{"compound": "beta-silicon nitride(0001)", "system": "5.8 Å thin film", "method": "r²SCAN", "calculated band gap [eV]": 2.73, "experiment": "bulk Si3N4 (amorphous): band gap = 5.0 eV (stoichiometric)"}
{"compound": "K2Bi3Pb", "space_group": "R-3m, rhombohedral", "method": "LDA", "calculated band gap [eV]": 0.00}
{"compound": "wurtzite copper(I) chloride", "space_group": "P63mc, hexagonal", "method": "PBEsol", "calculated band gap [eV]": 0.46, "experiment": "CuCl (F-43m): band gap = 3.4 eV"}
{"compound": "ZnCdP2O7", "space_group": "C2, monoclinic", "method": "PBE0", "calculated band gap [eV]": 5.83}
{"compound": "Bi2Sb2Se3Te3", "space_group": "Cm, monoclinic", "method": "PBE0@PBE", "calculated band gap [eV]": 0.73}
{"compound": "YInSc4AlN7", "space_group": "Imm2, orthorhombic", "method": "revPBE", "calculated band gap [eV]": 0.69}
{"compound": "Sb2TeS2", "system": "two-dimensional (2D) nanosheet", "method": "HSE06+D3(BJ)", "calculated band gap [eV]": 1.12}
{"compound": "Ga3Al2As5(100)", "space_group": "Imm2, orthorhombic", "system": "4.1 Å thin film", "method": "HSE06@PBE", "calculated band gap [eV]": 2.38, "experiment": "Al0.40Ga0.60As (alloy, F-43m): band gap = 1.92 eV (film, 296 K, band-edge photoluminescence peak energy, composition by AES)"}
{"compound": "AlN", "space_group": "F-43m", "system": "(110) surface, 9.3 Å film", "method": "BLYP", "calculated band gap [eV]": 2.81, "experiment": "bulk AlN (zincblende, F-43m): band gap = 5.34 eV"}
{"compound": "chalcopyrite CuGaSe2", "space_group": "I-42d", "system": "(110) surface, 10.1 Å film", "method": "HSEsol", "calculated band gap [eV]": 1.87, "experiment": "bulk CuGaSe2 (I-42d): band gap = 1.68 eV (bulk)"}
{"compound": "D023 HfAl3", "space_group": "I4/mmm", "system": "(100) surface, 10.0 Å film", "method": "r²SCAN+rVV10", "calculated band gap [eV]": 0.00, "experiment": "bulk HfAl3 (I4/mmm): band gap = 0 eV (metallic, no gap)"}
{"compound": "beta-germanium nitride", "method": "HSE06@PBE", "calculated band gap [eV]": 3.26}